With r2SCAN meta-GGA, we obtain for Ge₂HfO₈Pb [Pmmm, no. 47] a ΔE_f of -1.99 eV atom⁻¹. Calculations on Bi₂CsLi₅ [P3m1, no. 156] with B1WC yield a calculated smallest direct gap of 0.576 eV. With HSE06 hybrid DFT, we obtain for CdPb2SeTe2 [I-4m2] (on the lattice of CdHg2SeTe2) a calculated E_gap of 0.66 eV. With DFT (PBEsol), we obtain for AuV [P4/nmm, no. 129] a B_0 of 193 GPa. With DFT (PBEsol), we obtain for B₂Ni₂Sc [C2/c, no. 15] (fixed YNi₂B₂ cell) a λ_e-ph of 0.573 and a mean free path of electrons at 300 K of 2.796 nm. With OFR2, we obtain for Ba₂O₆SbSn [Fm3̄m, no. 225] a N(E) within ~0.2 eV of E_F of 0.084 states/eV per atom. Calculations on FeSi2 [P4/mmm] (-2% uniaxial strain along [001]) with DFT (PBEsol) yield a cell volume per atom of 12.2 Å³ per atom. In the lab, unstrained FeSi2 (P4/mmm) shows a volume of 12.88 Å³/atom (diffraction). Calculations on CaAg4P2 [R-3m] with r2SCAN+SOC yield a cell volume per atom of 18.8 Å³ per atom.